At the DFT-r2SCAN level, intermetallic ZrTiCo in Imma, No. 74 shows a volume per atom of 16.1 Å3/atom.
Experimentally, CaB2O4 (Pccn) has a volume of 10.35 Å³/atom (diffraction). According to DFT-r2SCAN, CaB2O4 (calcium metaborate) in Cc, No. 9 has a volume per atom of 9.9 Å3/atom.